Calculated properties

## B20 MnSi(001) slab, 9.0-Å-thick slab
LDA results
electronic density of states near the Fermi level (within about 0.2 eV): 0.558 states/eV per atom
spin polarization near the Fermi level: -31.90 %
highest spin magnetic moment among all atomic sites: 3.042 μ_B

## CoMnAs2(100) slab [Pmn21, orthorhombic], 3.4-Å-thick slab
LDA results
electronic density of states near the Fermi level (within about 0.2 eV): 0.860 states/eV per atom
spin polarization near the Fermi level: -9.82 %
highest spin magnetic moment among all atomic sites: 2.577 μ_B

## NdMn2Si2 [I4/mmm]
PBEsol results
electronic density of states near the Fermi level (within about 0.2 eV): 1.547 states/eV per atom
spin polarization near the Fermi level: 57.15 %
highest spin magnetic moment among all atomic sites: 2.855 μ_B
observed: ordered moment = 2.83 μB (for Nd, 1.6 K, neutron diffraction)

## L12-ordered Fe3Pt(111) slab, 6.4-Å-thick slab
PBEsol results
electronic density of states near the Fermi level (within about 0.2 eV): 1.303 states/eV per atom
spin polarization near the Fermi level: -66.83 %
highest spin magnetic moment among all atomic sites: 2.783 μ_B

## 4Hc-TaSe2 [P63mc, hexagonal], two-dimensional structure, layer number N = 1
LDA results
electronic density of states near the Fermi level (within about 0.2 eV): 0.821 states/eV per atom

## Ta2Si, thin (101)-oriented layer, approximately 10 Å thick, with Pb on the outermost Si sites
LDA results
electronic density of states near the Fermi level (within about 0.2 eV): 0.750 states/eV per atom

## Mo3Al(010) slab [Immm, orthorhombic], 8.8-Å-thick slab
r²SCAN results
electronic density of states near the Fermi level (within about 0.2 eV): 0.780 states/eV per atom

## TaWC [P3m1]
PBEsol results
electronic density of states near the Fermi level (within about 0.2 eV): 0.325 states/eV per atom
Fermi velocity averaged over the Fermi surface: 6.785 10⁵ m/s
modulus of rigidity (Hill average): 174.5 GPa
VRH Young's modulus: 439.0 GPa
elastic stiffness c11: 543.5 GPa
elastic stiffness c12: 147.3 GPa

## B2 NiMn(110) slab [Pm-3m, cubic], 10.1-Å-thick slab
PBEsol results
electronic density of states near the Fermi level (within about 0.2 eV): 0.611 states/eV per atom
spin polarization near the Fermi level: -28.42 %
highest spin magnetic moment among all atomic sites: 3.526 μ_B

## TaP [P-6m2]
r²SCAN results
electronic density of states near the Fermi level (within about 0.2 eV): 0.135 states/eV per atom

## hexagonal close-packed Y
PBEsol results
electronic density of states near the Fermi level (within about 0.2 eV): 1.943 states/eV per atom
Fermi velocity averaged over the Fermi surface: 2.651 10⁵ m/s

## Janus PtSSe [P3m1]
vdW-DF-C09 results
remark: doubtful
electronic density of states near the Fermi level (within about 0.2 eV): 0.163 states/eV per atom

## TiTaSiGe [Pmn21, orthorhombic]
PBE results
electronic density of states near the Fermi level (within about 0.2 eV): 0.626 states/eV per atom

## TaNbC2 [P-6m2, hexagonal]
PBEsol results
electronic density of states near the Fermi level (within about 0.2 eV): 0.810 states/eV per atom
Fermi velocity averaged over the Fermi surface: 3.403 10⁵ m/s
modulus of rigidity (Hill average): 126.7 GPa
VRH Young's modulus: 333.1 GPa
elastic stiffness c11: 507.1 GPa
elastic stiffness c12: 186.1 GPa

## Sc2Ta2GaAs(110) slab [F222, orthorhombic], 6.8-Å-thick slab
r²SCAN results
electronic density of states near the Fermi level (within about 0.2 eV): 0.649 states/eV per atom

## 2H-TaS2 [P63/mmc], sheet, 4 layers
PBE+D3(BJ) results
electronic density of states near the Fermi level (within about 0.2 eV): 0.734 states/eV per atom

## TiNb2CN2 [Imm2, orthorhombic]
PBEsol results
electronic density of states near the Fermi level (within about 0.2 eV): 0.345 states/eV per atom

## Rh3Te4 [C2/m, monoclinic]
PBEsol results
electronic density of states near the Fermi level (within about 0.2 eV): 0.556 states/eV per atom

## In(001) slab [I-43d, cubic], 7.3-Å-thick slab
r²SCAN results
remark: doubtful
electronic density of states near the Fermi level (within about 0.2 eV): 0.435 states/eV per atom

## Ni3In2Bi2 [C2/m]
PBEsol results
electronic density of states near the Fermi level (within about 0.2 eV): 0.516 states/eV per atom

## TiCoNiAl [P4mm, tetragonal]
LDA results
electronic density of states near the Fermi level (within about 0.2 eV): 0.936 states/eV per atom
Fermi velocity averaged over the Fermi surface: 2.663 10⁵ m/s

## Mg3Cu5(010) slab [Amm2, orthorhombic], 12.0-Å-thick slab
PBEsol results
remark: doubtful: the k-mesh, or the interpolation on it, may be too coarse
electronic density of states near the Fermi level (within about 0.2 eV): 0.380 states/eV per atom

## Y2Ni2Al(100) slab [Immm, orthorhombic], 4.1-Å-thick slab
AM05 results
electronic density of states near the Fermi level (within about 0.2 eV): 1.050 states/eV per atom

## KIn2Ga2(100) slab [I4/mmm, tetragonal], 9.2-Å-thick slab
r²SCAN results
remark: doubtful
electronic density of states near the Fermi level (within about 0.2 eV): 0.394 states/eV per atom

## Ni3Bi4 [C2/m], (001) surface, 16.6 Å film
PBE results
electronic density of states near the Fermi level (within about 0.2 eV): 0.562 states/eV per atom

## FeCo2 [P-3m1], (0001) surface, 18.5 Å film
PBEsol results
electronic density of states near the Fermi level (within about 0.2 eV): 1.200 states/eV per atom
spin polarization near the Fermi level: -72.43 %
highest spin magnetic moment among all atomic sites: 2.572 μ_B

## HfTiGe2Si2 [C2], (100) surface, 8.7 Å film
PBEsol results
remark: doubtful
electronic density of states near the Fermi level (within about 0.2 eV): 0.463 states/eV per atom

## FeNiSi4 [R-3m, rhombohedral]
WC results
electronic density of states near the Fermi level (within about 0.2 eV): 0.429 states/eV per atom

## Ta2WMo2 [C2/m, monoclinic]
PBEsol results
electronic density of states near the Fermi level (within about 0.2 eV): 0.497 states/eV per atom

## B2 AuZn [Pm-3m], (110) surface, 6.7 Å film
WC results
electronic density of states near the Fermi level (within about 0.2 eV): 0.386 states/eV per atom

## Pt3S2Se4 [C2/m], (010) surface, 3.7 Å film
PBE results
electronic density of states near the Fermi level (within about 0.2 eV): 0.370 states/eV per atom

## rock-salt ZrN [Fm-3m, cubic]
r²SCAN results
electronic density of states near the Fermi level (within about 0.2 eV): 0.323 states/eV per atom
Fermi velocity averaged over the Fermi surface: 10.50 10⁵ m/s